First-principles data

Q: What does r²SCAN give for UTaN$_2$ (space group No. 194)?
A: The cell volume per atom is 12.4 Å³/atom.

Task: estimate the r²SCAN result for V$_2$CrB$_2$ (space group No. 127).
Answer: ρ$_{calc}$ 6.17 g/cm³, decomposition energy (negative if stable) 20 meV atom⁻¹ and atomization energy per atom 5.76 eV atom⁻¹

Q: What does r²SCAN+rVV10 give for Ra$_2$BaI$_6$ (space group No. 139)?
A: The formation energy per atom is -2.04 eV atom⁻¹.

Task: estimate the r²SCAN+U result for CoFe$_2$CrO$_6$ (space group No. 146).
Answer: ρ$_{calc}$ 5.49 g/cm³ and decomposition energy (negative if stable) 49 meV atom⁻¹

Task: estimate the PBE result for Fe2SiO4F2 (space group C2).
Answer: maximum magnetic moment on an individual atom 3.48 μB, J$_s$ 0.00 T and ferromagnetic stabilization energy relative to the lowest competing magnetic order -130 meV per magnetic atom

Q: What does PBE0 give for ordered CsMg$_{0.5}$Cd$_{0.5}$H$_3$ (space group No. 225)?
A: The computed minimum direct band gap is 2.42 eV and the ρ$_{calc}$ is 4.34 g/cm³.

Q: What does r²SCAN+U give for cubic CaMn$_7$O$_{12}$?
A: The ρ$_{calc}$ is 5.08 g/cm³, the decomposition energy (negative if stable) is -2 meV atom⁻¹ and the total DOS at the Fermi energy is 0.12 per eV per atom.

Q: What does r²SCAN+rVV10 give for BaCdZnP$_2$ (space group No. 156)?
A: The ρ$_{calc}$ is 5.28 g/cm³ and the atomization energy per atom is 3.21 eV atom⁻¹.

Task: estimate the PBE result for Mn$_3$Fe$_3$BP$_2$ (space group No. 189).
Answer: cell volume per atom 10.7 Å³/atom

Task: estimate the r²SCAN result for LaAcUO6 (space group P3m1).
Answer: bulk modulus K 153 GPa

Q: What does r²SCAN+rVV10 give for CsBiHf$_2$O$_6$ (space group No. 160)?
A: The cell volume per atom is 15.0 Å³/atom.

Q: What does r²SCAN+rVV10 give for RbMnTaS$_4$ (space group No. 40)?
A: The transport spin polarization for the optimal current direction is 0.0 %, the maximum altermagnetic spin splitting is 0.00 eV, the average altermagnetic (AM) splitting of opposite-spin bands is 0.000 eV and the E(lowest non-altermagnetic order) − E(lowest altermagnetic order) is -6.2 meV per magnetic atom.

Task: estimate the r²SCAN result for ScZr5Al2 (space group I4/mmm).
Answer: formation energy per atom -0.29 eV atom⁻¹

Task: estimate the r²SCAN+rVV10 result for Cr(BF$_4$)F (space group No. 5).
Answer: formation energy per atom -2.93 eV atom⁻¹

Task: estimate the r²SCAN result for LuRhPb (space group P-62m) (no spin).
Answer: cell volume per atom 20.9 Å³/atom

Q: What does r²SCAN+U give for NaCo4O5 (space group Pm)?
A: The cell volume per atom is 9.6 Å³/atom.

Q: What does r²SCAN+rVV10 give for Sc(OH)$_2$Br (space group No. 194)?
A: The ρ$_{calc}$ is 3.80 g/cm³, the decomposition energy (negative if stable) is 92 meV atom⁻¹ and the atomization energy per atom is 4.68 eV atom⁻¹.

Measurements on Sr (Fm-3m) find a volume of 56.32 Å³/atom (diffraction).
Q: What does r²SCAN give for fcc strontium (no spin)?
A: The cell volume per atom is 56.8 Å³/atom.

Q: What does r²SCAN+rVV10 give for Cs$_4$SbBr (space group No. 123)?
A: The net magnetic moment μ is 0.00 Bohr magnetons per atom.

Q: What does r²SCAN+rVV10 give for NaBaAs (space group No. 62)?
A: The first-step gravimetric O$_2$ capacity is 2.3 %.

Q: What does PBE give for CsCr2NS2 (space group Pmm2)?
A: The ferromagnetic stabilization energy relative to the lowest competing magnetic order is -125 meV per magnetic atom.

Task: estimate the r²SCAN result for chromium(III) fluoride (space group No. 227).
Answer: net magnetic moment μ 0.00 Bohr magnetons per atom

Task: estimate the r²SCANh result for LiMgP (space group P4/nmm).
Answer: cell volume per atom 18.3 Å³/atom

Q: What does r²SCAN give for the (10-10) surface of sudburyite (PdSb) (space group P63/mmc)?
A: The workfunction is 4.68 eV.

Q: What does r²SCAN give for VMn$_2$B$_3$ (space group No. 63)?
A: The ρ$_{calc}$ is 6.25 g/cm³, the atomization energy per atom is 5.53 eV atom⁻¹ and the total DOS at the Fermi energy is 0.328 per eV per atom.

Q: What does r²SCAN give for LuScFe$_3$Co (space group No. 198)?
A: The maximum magnetic moment on an individual atom is 2.60 μB, the J$_s$ is 0.88 T, the abs(P(E$_F$)) is 21 % and the ferromagnetic stabilization energy relative to the lowest competing magnetic order is 233 meV per magnetic atom.

Q: What does PBE give for Ta2MnFe5B2 (space group P4/mbm)?
A: The formation energy per atom is -0.38 eV atom⁻¹.

Q: What does r²SCAN+U give for FeRuSbO6 (space group P42nm)?
A: The formation energy per atom is -1.55 eV atom⁻¹.

Task: estimate the r²SCAN result for SrIr$_2$SnAs (space group No. 129).
Answer: ρ$_{calc}$ 11.02 g/cm³, decomposition energy (negative if stable) 58 meV atom⁻¹, atomization energy per atom 5.02 eV atom⁻¹ and total DOS at the Fermi energy 0.58 per eV per atom

Q: What does PBE give for Ti2VH6 (space group I4/mmm)?
A: The bulk modulus K is 152 GPa.

Q: What does r²SCAN give for Na5Fe6Ge2As4 (space group Cm)?
A: The formation energy per atom is -0.23 eV atom⁻¹.

Task: estimate the r²SCAN+U result for Li$_2$NiMn$_2$TiO$_8$ (space group No. 12).
Answer: maximum magnetic moment on an individual atom 2.64 μB, J$_s$ 0.00 T and ferromagnetic stabilization energy relative to the lowest competing magnetic order -27 meV per magnetic atom